{"formula": "triclinic WCuO4", "sg": "P-1", "xc": "LDA", "remark": "doubtful", "cell volume per atom [A^3/atom]": 10, "measured": "volume 11.02 Å³/atom (diffraction)"}
{"formula": "NbAs", "sg": "I41md", "xc": "PBE", "cell volume per atom [A^3/atom]": 18, "measured": "volume 17.39 Å³/atom (diffraction)"}
{"formula": "TiC", "sg": "P3m1", "xc": "PBE", "cell volume per atom [A^3/atom]": 11, "measured": "TiC (Fm-3m): volume 10.13 Å³/atom (diffraction)"}
{"formula": "AgSbPCl", "sg": "Pm", "case": "pressurized to 1.5 GPa", "xc": "PET-OMat-S (machine-learned potential)", "cell volume per atom [A^3/atom]": 22}